Q: What does GW (G0W0@PBEsol) give for cubic germanium(II) telluride in #225 (remark: doubtful: the gap is so narrow that the bands may be crossed or inverted)?
A: The calculated band gap is 0.12 eV.
In experiments on GeTe (distorted rock salt, R3m), the band gap is 0.6 eV.

Task: estimate the r²SCAN+rVV10 result for trigonal LiGaSSe in #156 ((0001)-plane biaxial strain: +1%).
Answer: N(E) within ~0.2 eV of E_F 0.159 states/eV per atom